First-principles data

crystal, space group, case, method, remark, ΔEf [eV/atom], measured
RuOs2Pd4, C2/m, -, HSE06, -, 0.20, -
HfTi3Mo2C4N2, C2, -, r²SCAN, -, -0.99, -
Ti4VMo, Amm2, -, PET-OMat-S (machine-learned potential), -, 0.03, -
Zr4NbC4, I4/m, -, PBEsol, -, -0.81, -
CoNi2Cu2Al5, P4mm, -, r²SCAN, -, -0.48, -
CsCdInP2, C2/m, -, PBEsol, -, -0.28, -
AlB2-type ScZn2, -, -, r²SCAN, -, -0.42, -
MoZn3, P6_3/mmc, -, HSE06, doubtful: it includes the strain energy of another functional's geometry, 0.02, -
RuCo2Ni2RhAl6, Pmm2, -, TM, doubtful: it includes the strain energy of another functional's geometry, -0.71, -
ZrCu6Ga6, Immm, -, r²SCAN, -, -0.27, -
Sr2La2MgIn3, R3m, -, mBEEF, doubtful: it includes the strain energy of another functional's geometry, -0.44, -
TaMo4Se10, P1, -, HSE06+D3(BJ), doubtful: it includes the strain energy of another functional's geometry, -0.77, -
RbCaVI6, P312, -, r²SCAN, -, -1.42, -
MgHf2Ni4Al, P-3m1, -, r2SCAN+rVV10, -, -0.45, -
In2GaTeSe2, Cm, -, rVV10, -, -0.42, -
Ti4Tl3InSn4, Cm, -, PBEsol, -, -0.10, -
Sr4AsP3F4, Cm, -, HSE06, -, -2.42, -
AuGaSe2, Pna2_1, -, LDA, doubtful: it includes the strain energy of another functional's geometry, -0.25, -
InAlS3, C2/m, "free-standing 2D crystal, 1 layer", optPBE-vdW, -, -0.85, -
La2NiAu2, C2/m, -, PBEsol, -, -0.64, -
BaPbAl4O8, Pm, -, LDA, -, -3.14, -
CsRbO, R3m, -, LDA, doubtful: it includes the strain energy of another functional's geometry, -1.24, -
Zr3Ir2RhGa3, P-62m, -, HSE06, doubtful: it includes the strain energy of another functional's geometry, -1.03, -
Mn2Co21B6, Fm-3m, -, r2SCAN+rVV10, doubtful: it includes the strain energy of another functional's geometry, -0.14, -
LaAuAlGa5, P4mm, -, PBEsol, -, -0.42, -
CuClI, P-1, -, HSE06, doubtful: it includes the strain energy of another functional's geometry, -0.39, -
Nb6InS8, P3, -, r²SCAN, -, -1.25, -
AgBF5, P4/n, -, SevenNet-l3i5 (machine-learned potential), -, -2.15, -
HfZrMn3Ge4, Fmm2, -, PBEsol, -, -0.47, -
Cu2Al2SeTe3, Cm, -, r²SCAN, -, -0.46, -
LiO, Pnma, -, MACE-MPA-0 (machine-learned potential), -, -1.51, "Li2O2 (P63/mmc): formation enthalpy = -634.1 kJ/mol (298 K, Kubaschewski thermochemical tables)"
Ti2Pd2InBi, I-42d, -, PBEsol, -, -0.42, -